First-principles data

Calculations on CuIn3Sb2Te2 [P-4m2, No. 115] with SOGGA yield a formation energy from the elements of -0.09 eV/atom.
Calculations on Cs2AgBr [R3m] with revTPSS (remark: doubtful: it includes the strain energy of another functional's geometry) yield a formation energy from the elements of -0.75 eV/atom.
Calculations on IrMnNiTa [Pmmm, No. 47] (on the lattice of VMnIrNi) with DFT-r2SCAN (remark: without LO-TO splitting) yield a highest phonon wavenumber at q = 0 (without LO–TO splitting) of 305 cm-1.
Calculations on Al4AsInSb4 [Cm, No. 8] with r²SCAN+rVV10 (remark: doubtful: it includes the strain energy of another functional's geometry) yield a formation energy from the elements of -0.27 eV/atom.
Calculations on AlAs2Y [P3m1, No. 156] with MACE-MPA-0 (machine-learned potential) (remark: doubtful: the cell is unstable against strain in DFT) yield a bulk modulus B of 53 GPa.
Calculations on C5V4W [P-6m2, No. 187] with DFT-PBEsol yield an electronic DOS in a window of about ±0.2 eV centered on the Fermi energy of 0.920 states/eV per atom, a shear modulus (VRH average) of 159.4 GPa, an E_VRH of 410.4 GPa, a single-crystal elastic constant C11 of 538.4 GPa, a single-crystal elastic constant C12 of 190.8 GPa and a single-crystal elastic constant C13 of 174.8 GPa.
With rev-vdW-DF2, we obtain for GeI2Sr4Te [P2/m, No. 10] a min. optical phonon freq. at Γ (imag. as negative) of 39.70 cm-1.
Calculations on Au2Ba3Cl2O4Sr [Cm, No. 8] with DFT-HSE06 yield a computed Eg^dir of 3.563 eV.
Calculations on GaTi3Zn2 [Cmmm, No. 65] with DFT-HSE06 yield an electronic DOS in a window of about ±0.2 eV centered on the Fermi energy of 0.645 states/eV per atom.
Calculations on ordered MgS0.4Te0.6 [I-4m2, No. 119] with OFR2 yield a computed E_gap of 2.62 eV.
Calculations on GeTaTi [I4/mmm, No. 139] with r²SCAN+rVV10 yield an electronic DOS in a window of about ±0.2 eV centered on the Fermi energy of 0.529 states/eV per atom.
With DFT-r2SCAN, we obtain for Cl2Cs [I4/mmm, No. 139] (-1.5% uniaxial strain along [100]) a volume of 39.2 Å^3/atom.
Calculations on tetragonal yttrium dicarbide (-2% biaxial strain in the (001) plane) with WC+SOC yield an electronic DOS in a window of about ±0.2 eV centered on the Fermi energy of 0.259 states/eV per atom and a ⟨vF⟩ of 9.240 10⁵ m/s.
Calculations on InO3V [R-3, No. 148] with DFT-PBEsol yield a maximum local spin moment of 1.551 Bohr magnetons, a νH of 0.375, a polycrystalline longitudinal elastic wave velocity vl of 6.429 km/s, an aggregate shear-wave velocity VS of 2.878 km/s and a θD^el of 430.6 K.
With DFT-r2SCAN, we obtain for In4P4SZn [R3m, No. 160] an electron band mass of 0.10 m_e.
With DFT-PBEsol, we obtain for P3Y2Zr [I4/mmm, No. 139] a bulk modulus B of 108 GPa.
Calculations on NbNiSi [P-62m] with DFT-r2SCAN yield a volume of 13.5 Å^3/atom.
Calculations on SrGaH5 [P21] with evGW0@r²SCAN yield a computed Eg^dir of 5.484 eV.
With optB88-vdW, we obtain for lonsdaleite germanium (+2% uniaxial strain along [1-100]) (remark: without LO-TO splitting) a highest phonon wavenumber at q = 0 (without LO–TO splitting) of 269 cm-1. In experiments on unstrained Ge (4-layer polytype, P63/mmc), the highest zone-centre phonon is 299 cm⁻¹ (powder, Raman).
With PBEsol+DMFT, we obtain for Co2MgTa [P4/mmm, No. 123] (+1.6% biaxial strain in the (001) plane) a maximum dynamically screened moment of a d shell in the paramagnetic state of 0.343 Bohr magnetons, a largest instantaneous d-shell magnetic moment of 1.440 Bohr magnetons and a quasiparticle mass renormalization of 1.613.
With DFT-r2SCAN, we obtain for InY2Zn [P4/mmm, No. 123] a lattice constant a of 3.641 Å, a c-axis lattice parameter of 7.396 Å, a volumetric mass density of 6.063 g/cc, an avg. NN distance rNN of 3.133 Å and an avg. distance from Y to its 14 NNs of 3.381 Å.
Calculations on Cd3Zn2STe4 [R3m] with DFT-PBEsol yield a computed E_gap of 0.35 eV.
Calculations on BNbO4 [F-43m, No. 216] with DFT-r2SCAN yield a formation energy from the elements of -2.64 eV/atom.
With PET-OMat-S (machine-learned potential), we obtain for NiTiZr [P4/nmm, No. 129] a min. optical phonon freq. at Γ (imag. as negative) of 70.89 cm-1.